DFT results

PBEsol predicts that Sr2CuGaO3S in No. 129 has an average volume per atom of 14.4 Å³/atom.
HSE06 gives Cu2HfP2 in No. 164 an average volume per atom of 15.4 Å³/atom.
r²SCAN predicts that MnCoCu2Te4 in No. 111 has an average volume per atom of 24.8 Å³/atom.
r2SCAN+rVV10 predicts that ScMn2In4 in I4/mmm has an average volume per atom of 20.3 Å³/atom.
Experiment gives AgAl (R-3m) a volume of 17.18 Å³/atom (diffraction). PBEsol gives AgAl in No. 198 an average volume per atom of 16.4 Å³/atom.
In the lab, GaTe (C2/m) at ambient pressure shows a volume of 29.94 Å³/atom (diffraction). LDA predicts that rocksalt gallium telluride in No. 225 (at 6 GPa) has an average volume per atom of 22.2 Å³/atom.
As measured, Mn3Si (Fm-3m) has a volume of 11.67 Å³/atom (diffraction). r²SCAN predicts that trimanganese silicide in No. 223 (remark: doubtful: the run may have ended in a false, metastable or unconverged electronic or spin state) has an average volume per atom of 11.3 Å³/atom.
In the lab, C20H14N2O2 (P-1) shows a volume of 9.74 Å³/atom (293 K, diffraction). SevenNet-l3i5+D3(BJ) (machine-learned potential) gives C20H14N2O2 in No. 2 an average volume per atom of 8.9 Å³/atom.